DFT results

Formula; Space group; System; Functional; Computed VBM–CBM gap [eV]; lab value
scandium gallium nitride Sc₂GaN₃; Pmmm; at the lattice parameters of Sc₂InN₃; HSE; 1.64; -
niobium tungsten titanium carbide Nb₂WTiC₄; Cm; -; HSE; 0.00; -
ThTeF2; Pmmn; -; r²SCAN; 1.64; -
pyrite-type GeN₂; -; at p = 10 GPa; DD-r²SCANH; 4.55; -
gold indium telluride AuInTe₄; C2/m; biaxially strained by +1.5% in the (001) plane; v2-sregTM; 0.00; -
L21 ZrNi₂Al; -; -; HSE; 0.00; band gap = 0 eV (Heusler, a metal, no gap)
intermetallic Ti₃Co₂IrAl₆; Cmmm; -; HSE; 0.00; -
rubidium scandium telluride RbScTe₂; R3̄m; -; rSCAN; 1.16; -
ordered Mg₀.₅Zn₀.₅O; P4/nmm; at p = 4.5 GPa; revPBE0; 4.73; Mg0.5Zn0.5O (alloy, P63mc): band gap = 4.5 eV (film)
lithium zinc arsenide LiZnAs; F4̄3m; at the lattice parameters of LiZnP; GW (G0W0@PBE); 1.31; unstrained LiZnAs (F-43m): band gap = 1.5 eV (direct)
copper gallium sulfide CuGaS₂; R3̄m; -; TASK; 1.34; CuGaS2 (chalcopyrite, I-42d): band gap = 2.43 eV
CoPt8; I4/mmm; -; LDA (VWN); 0.00; -
CaCu₂SiS₄; I4̄2m; uniaxial strain ε = +1.6% along [100]; RS-DDH; 3.12; -
MgGaPO; Pca2₁; -; HSE; 2.58; -
intermetallic Hf₂Cr₃Mn; R3̄m; uniaxial strain ε = +1.2% along [112̄0]; HSE; 0.00; -
Cu₂SiS₃; Cmc2₁; uniaxial strain ε = +2% along [100]; HSE; 2.54; unstrained Cu2SiS3 (phase not stated): band gap = 2.56 eV